DFT results

When YLaSi2O7 (C2) is calculated with MACE-MPA-0 (machine-learned potential), the volume per atom is 14 Å3/atom.

When AlInPO5 (P1, #1) is calculated with SevenNet-l3i5+D3(BJ) (machine-learned potential), the volume per atom is 12 Å3/atom.

We ran PET-MAD-S 1.6 (machine-learned potential) on Si4GeC3 (P-43m, #215) and found that its volume per atom is 13 Å3/atom.

We ran MACE-MPA-0+D3(BJ) (machine-learned potential) on Y6TaNbO14 (C2/m, #12) and found that its volume per atom is 13 Å3/atom.

We ran MACE-MPA-0+D3(BJ) (machine-learned potential) on In5GaAs2P4 (Pm) and found that its volume per atom is 26 Å3/atom.

We ran PBE on La6GaAs (P4/mmm, #123) and found that its volume per atom is 29 Å3/atom.

When Be2Mg2ZnO5 (Imm2, #44) is calculated with PBEsol, the volume per atom is 10 Å3/atom.

When LuInTa2O8 (P2, #3) is calculated with r2SCAN, the volume per atom is 12 Å3/atom.

When Sn3Ge3P2N6 (P-6) is calculated with PBEsol, the volume per atom is 17 Å3/atom.

Experimentally, KYF4 (P32) has a volume of 15.83 Å³/atom (293 K, diffraction). When potassium yttrium tetrafluoride (KYF4) (R-3m, #166) is calculated with SevenNet-l3i5 (machine-learned potential), the volume per atom is 17 Å3/atom.

When HfGeSi4N8 (Pm) is calculated with PBE, the volume per atom is 12 Å3/atom.

When Mg2ZrO4 (I-42d) is calculated with PBEsol, the volume per atom is 14 Å3/atom.

When WMoS4 (Pmmn, #59) is calculated with PET-OMat-S+D3(BJ) (machine-learned potential), the volume per atom is 18 Å3/atom.

When ScAlN2 (P4/mmm) is calculated with SevenNet-l3i5 (machine-learned potential), the volume per atom is 10 Å3/atom.

In experiments on PtSi (Pnma), the volume is 14.95 Å³/atom (diffraction). We ran PBE on orthorhombic PtSi (Pnma) and found that its volume per atom is 15 Å3/atom.

Experimentally, C (Fd-3m) has a volume of 5.67 Å³/atom (313 K, diffraction). We ran PBEsol on cubic diamond (carbon) and found that its volume per atom is 6 Å3/atom.

As measured, Cs2SnI6 (Fm-3m) has a volume of 43.67 Å³/atom (293 K, diffraction). When cesium tin(IV) iodide (Cs2SnI6) (Fm-3m, #225) is calculated with PET-MAD-S 1.6+D3(BJ) (machine-learned potential), the volume per atom is 43 Å3/atom.

In the lab, Sr2MgMoO6 (P-1) shows a volume of 12.29 Å³/atom (diffraction). We ran r²SCAN+rVV10 on strontium magnesium molybdate (Sr2MgMoO6) (I4/m, #87) and found that its volume per atom is 12 Å3/atom.

When Sr2TiSnO6 (P4/mbm, #127) is calculated with r2SCAN, the volume per atom is 13 Å3/atom.

We ran PBEsol on Cd2Al3GaSe8 (C2) and found that its volume per atom is 25 Å3/atom.

Experiment gives InGaO3 (P63/mmc) a volume of 11.42 Å³/atom (diffraction). When hexagonal InGaO3 (P63/mmc) is calculated with PBEsol, the volume per atom is 12 Å3/atom.

We ran vdW-DF-cx on ZrTiTa12 (R-3, #148) and found that its volume per atom is 18 Å3/atom.

We ran GFN1-xTB (tight binding) on CuAu-ordered Ga2PAs and found that its volume per atom is 23 Å3/atom.

We ran PBE on Ga3NAs2 (I-4m2, #119) and found that its volume per atom is 19 Å3/atom.